rubidium potassium sodium antimonide (RbKNaSb) (F$\bar{4}$3m), (1 1 0)-oriented surface, 14.4 Å thick film | DFT (r2SCAN) | calculated bandgap 0.74 eV
cadmium aluminum indium oxide (CdAlInO$_{4}$) (Imma) | hybrid DFT (HSE06) | calculated bandgap 3.09 eV
strontium silver aluminum silicide (SrAgAl$_{2}$Si) (Imm2), (0 1 0)-oriented surface, 6.6 Å thick film | vdW-DF-C09 | calculated bandgap 0.00 eV
intermetallic NbCr (Pm$\bar{3}$m) | PBEsol+SOC | calculated bandgap 0.00 eV
ZnIn2Se2S2 (Cmm2) | vdW-DF | calculated bandgap 0.88 eV
Zr2ZnIn (I4/mmm), (100) surface, 8.7 Å film | hybrid DFT (HSE06) | calculated bandgap 0.00 eV
intermetallic LaSc$_{2}$Al$_{3}$ (P4/mmm) | hybrid DFT (HSE06) | calculated bandgap 0.00 eV
ordered In$_{0.5}$Al$_{0.5}$P(1 1 0) surface (I$\bar{4}$2d), 6.0 Å thick film | GW (G0W0@r²SCAN) | calculated bandgap 2.03 eV; vs measured: In0.5Al0.5P (alloy, F-43m): smallest direct gap 2.69 eV (film, 5 K)
intermetallic LaZnAl(1 0 0) surface (Imm2), 9.2 Å thick film | HSEsol+SOC | calculated bandgap 0.00 eV
intermetallic Ir$_{2}$CoZn, slab cut parallel to the (110) plane, around 8 Å in thickness | N12 | calculated bandgap 0.00 eV
intermetallic Ir$_{2}$PdGa$_{3}$(1 1 0) surface (P4/mmm), 10.3 Å thick film | hybrid DFT (HSE06) | calculated bandgap 0.00 eV
ordered Rb$_{0.8}$K$_{0.2}$I(1 1 0) surface (I4/mmm), 14.5 Å thick film | hybrid DFT (HSE06) | calculated bandgap 4.82 eV
TlCdInBr6, (11-20) film, about 10 Å thick, with Cl for the outermost Br | HISS+SOC | calculated bandgap 4.32 eV
KNaZnO2 (C2/c), (010) surface, 9.6 Å film | hybrid DFT (HSE06) | calculated bandgap 2.42 eV
iron gallium silicide (Fe$_{3}$GaSi$_{2}$) (P6/mmm) | hybrid DFT (HSE06) | calculated bandgap 0.00 eV
1T-calcium iodide, ultrathin sheet, 2L | HSE12 | calculated bandgap 5.34 eV; vs measured: bulk CaI2 (P-3m1): band gap 6.0 eV
Hf$_{4}$CN$_{3}$(10$\bar{1}$0) surface (P$\bar{3}$m1), 13.6 Å thick film | hybrid DFT (HSE06) | calculated bandgap 0.00 eV
silver zinc aluminum selenide (AgZn$_{2}$AlSe$_{4}$) (Fmm2) | DFT (r2SCAN) | calculated bandgap 1.66 eV
Nb$_{2}$CSe$_{2}$ (R$\bar{3}$m), ultrathin sheet, 3L | HSE12s | calculated bandgap 0.00 eV
niobium gallium fluoride (NbGaF$_{6}$) (Fm$\bar{3}$m) | hybrid DFT (HSE06) | calculated bandgap 4.10 eV
HfZrN2O (I4mm), (100) surface, 4.0 Å film | hybrid DFT (HSE06) | calculated bandgap 3.95 eV
indium aluminum gallium phosphide (In$_{2}$Al$_{3}$GaP$_{6}$) (Cm) | hybrid DFT (HSE06) | calculated bandgap 1.18 eV
intermetallic Sc$_{3}$NiAu$_{2}$(10$\bar{1}$0) surface (P$\bar{3}$m1), 4.0 Å thick film | mTASK | calculated bandgap 0.00 eV
Hf2Ni2Ga (P4/mbm), (100) surface, 10.3 Å film | hybrid DFT (HSE06) | calculated bandgap 0.00 eV